{"compound": "In2LiIr", "space_group": "Fm-3m, No. 225", "method": "TPSS", "volume [Å³ per atom]": 17, "measured": "volume 16.88 Å³/atom (diffraction)"}
{"compound": "NaCsS", "space_group": "P4_2/mmc, No. 131", "method": "AM05", "volume [Å³ per atom]": 37, "measured": "NaCsS (P4/nmm): volume 30.43 Å³/atom (diffraction)"}
{"compound": "CuSr2O2Br", "space_group": "R-3m, No. 166", "method": "optB88-vdW", "volume [Å³ per atom]": 22, "measured": "volume 22.21 Å³/atom (diffraction)"}
{"compound": "ZnPtHfMg", "space_group": "F-43m, No. 216", "method": "PET-OMat-S (machine-learned potential)", "volume [Å³ per atom]": 17}
{"compound": "Ni2Re", "space_group": "Cmcm, No. 63", "method": "HISS", "volume [Å³ per atom]": 11}
{"compound": "AlCa3N3", "space_group": "P4/mmm, No. 123", "method": "MS0", "volume [Å³ per atom]": 16}
{"compound": "Al4CuIr3", "space_group": "P4/mmm, No. 123", "method": "SevenNet-0 (machine-learned potential)", "volume [Å³ per atom]": 14}
{"compound": "AuRbF4", "space_group": "Immm, No. 71", "method": "DFT (PBEsol)", "volume [Å³ per atom]": 17, "measured": "AuRbF4 (I4/mcm): volume 18.86 Å³/atom (diffraction)"}
{"compound": "AgCuCs2Po2", "space_group": "P-4m2, No. 115", "method": "r²SCAN+D3(BJ)-ATM", "volume [Å³ per atom]": 36}
{"compound": "Sc2Te2Se", "space_group": "Cc, No. 9", "method": "MS1", "volume [Å³ per atom]": 29}
{"compound": "InScS2", "space_group": "P6_3/mmc, No. 194", "method": "r²SCAN+rVV10", "volume [Å³ per atom]": 22}
{"compound": "SnRbP", "space_group": "R3m, No. 160", "method": "MACE-MPA-0 (machine-learned potential)", "volume [Å³ per atom]": 31}